Calculations on rock-salt lead selenide (space group Fm3̄m, cubic) (uniaxially strained by -1.2% along [111]) with hybrid DFT (HSE06) yield a min. optical phonon freq. at Γ (imag. as negative) of 26.84 1/cm.
Calculations on PdAl2Se4 (space group I-42m) with PET-OMAD-S (machine-learned potential) yield a min. optical phonon freq. at Γ (imag. as negative) of 62.40 1/cm.
Calculations on PF₃ (phosphorus trifluoride) (space group Ama2, orthorhombic) with rVV10 yield a min. optical phonon freq. at Γ (imag. as negative) of 41.06 1/cm.
Calculations on CsC₂O₂ (space group C2/m, monoclinic) (uniaxially strained by +1.2% along [010]) with DFT (PBEsol) yield a min. optical phonon freq. at Γ (imag. as negative) of 50.76 1/cm, a one-third of the trace of the high-frequency dielectric tensor of 2.769 and a long-wavelength index of refraction (isotropic average) of 1.664.
Calculations on ordered ZnSn₀.₅Si₀.₅As₂ (space group I4̄2m, tetragonal) (P = 1 GPa) with hybrid DFT (HSE06) yield a min. optical phonon freq. at Γ (imag. as negative) of 70.30 1/cm.
Calculations on TiWC₂ (space group P6̄, hexagonal) with DFT (PBEsol) yield a min. optical phonon freq. at Γ (imag. as negative) of 88.05 1/cm.
Calculations on Zr₃Se₂Te₄ (space group P3̄m1, trigonal) with r²SCAN+D3(BJ) yield a min. optical phonon freq. at Γ (imag. as negative) of 20.81 1/cm.
Calculations on In₂CuAgTe₄ (space group I4̄2m, tetragonal) ((001) plane strained biaxially by +2%, remaining dimensions unchanged) with DFT (PBEsol) yield a min. optical phonon freq. at Γ (imag. as negative) of 40.89 1/cm.
Calculations on In₂CuAgSe₄ (space group I4̄, tetragonal) (P = 4 GPa) with hybrid DFT (HSE06) yield a min. optical phonon freq. at Γ (imag. as negative) of 32.19 1/cm.
With DFT (r2SCAN), we obtain for TaNb₃AsBi₃ (space group Pmm2, orthorhombic) (uniaxially strained by -2.4% along [010]) a min. optical phonon freq. at Γ (imag. as negative) of 40.67 1/cm.
With DFT (r2SCAN), we obtain for chalcostibite CuSbS2 (space group Pnma) (-1% biaxial strain in the (001) plane) a min. optical phonon freq. at Γ (imag. as negative) of 34.93 1/cm, an average lattice thermal conductivity at 300 K of 3.344 W/(m·K) and a directionally averaged lattice thermal conductivity at 300 K without isotope scattering of 3.354 W/(m·K). In the lab, unstrained CuSbS2 (Pnma) shows a thermal conductivity of 1.5 W/(m K) (300 K).
Calculations on TlAlP₂ (space group I4̄2d, tetragonal) with DFT (r2SCAN) yield a min. optical phonon freq. at Γ (imag. as negative) of 56.31 1/cm.